{"compound": "rock-salt KH", "method": "DFT (PBEsol)", "hole eff. mass (directional harmonic avg.) [m_0]": 1.076}
{"compound": "CuO", "space_group": "P42/mmc, No. 131", "experiment": "CuO (C2/c): volume = 9.85 Å³/atom (diffraction)", "method": "DFT (PBEsol)", "cell volume per atom [Å³ per atom]": 10.8}
{"compound": "Ge3ZrSn2O9", "space_group": "Cmmm, No. 65", "method": "r2SCAN meta-GGA", "effective mass of electrons [m_0]": 0.69}
{"compound": "La6AlSn", "space_group": "P4/mmm, No. 123", "method": "PET-OMat-S (machine-learned potential)", "arithmetic mean of the Voigt and Reuss shear moduli [GPa]": 19.23, "Hill Young's modulus E_H [GPa]": 49.50, "elastic stiffness coefficient c11 [GPa]": 53.49, "elastic stiffness coefficient c12 [GPa]": 30.30, "elastic stiffness coefficient c13 [GPa]": 31.25, "elastic stiffness coefficient c33 [GPa]": 56.48}
{"compound": "anatase HfO2", "space_group": "I41/amd", "experiment": "HfO2 (P21/c): volume = 11.53 Å³/atom (diffraction)", "method": "MS2", "cell volume per atom [Å³ per atom]": 14.0}
{"compound": "InBiSTe2", "system": "2D slab", "method": "rSCAN", "heat of formation [eV/atom]": -0.32}
{"compound": "CaAl2ZrO6", "space_group": "P4/mmm", "system": "on the lattice of PbAl2ZrO6", "method": "DFT (PBEsol)", "average nearest-neighbor distance ⟨d_NN⟩ [angstrom]": 1.992, "average distance from the Ca site to its 12 nearest neighbors [angstrom]": 2.727}
{"compound": "BaGa2H2", "space_group": "P-3m1, No. 164", "experiment": "volume = 17.40 Å³/atom (diffraction)", "method": "r2SCAN meta-GGA", "cell volume per atom [Å³ per atom]": 17.5}
{"compound": "PbSnSTe", "space_group": "R3m, No. 160", "system": "at 0.5 GPa", "method": "DFT (PBE)", "a-axis length [angstrom]": 4.374, "c lattice constant [angstrom]": 21.45, "density [g cm⁻³]": 6.806, "average nearest-neighbor distance ⟨d_NN⟩ [angstrom]": 3.019, "distance from tin to the closest atom in its first coordination shell [angstrom]": 3.003, "longest Sn bond length in the first coordination shell [angstrom]": 3.128}
{"compound": "Sn8C7Ge", "space_group": "P3m1, No. 156", "system": "+1.6% biaxial strain in the (0001) plane", "method": "DFT (PBE)", "DOS within ~0.4 eV of E_F [states/eV per atom]": 0.113}
{"compound": "AuCd4", "space_group": "Ccce, No. 68", "method": "DFT (PBE)", "cell volume per atom [Å³ per atom]": 23.7}
{"compound": "WSSe", "space_group": "Cm, No. 8", "system": "+3% uniaxial strain along [010], other dimensions held", "method": "GLLB-SC", "hole eff. mass (directional harmonic avg.) [m_0]": 0.717}